compound, space group, expt., method, result
Al4Li3KSe6, "C2/m, No. 12", -, r2SCAN+rVV10, incompressibility 33 GPa
cubic BaZrO3, Pm-3m, "formation enthalpy -1779 kJ/mol, or -3.688 eV/atom (cubic perovskite, powder, 298.15 K, bomb calorimetry)", DFT-r2SCAN, ΔHf -3.58 eV per atom
La4TlTe3, "I4/mmm, No. 139", -, r2SCAN+rVV10, calculated density 6.96 g/cc; energy above the convex hull of competing phases -9 meV/atom; cohesion energy 4.90 eV per atom; DOS at the Fermi level 0.37 per eV per atom
AgKP2O6, "P21/c, No. 14", -, DFT-HSE06, ΔHf -2.02 eV per atom
Li5Ba2Cd12, R-3m, -, r2SCAN+rVV10, cell volume per atom 22.7 Å3/atom
TiCa2O4, "Pbam, No. 55", -, DFT-HSE06, calculated E_gap 4.33 eV
ZnSc3N, "Pm-3m, No. 221", -, DFT-r2SCAN, calculated density 4.21 g/cc; energy above the convex hull of competing phases 11 meV/atom; cohesion energy 4.77 eV per atom; DOS at the Fermi level 0.23 per eV per atom
Cd7ZrSb16, "C2, No. 5", -, r2SCANh, net spin moment 0.00 μ_B/atom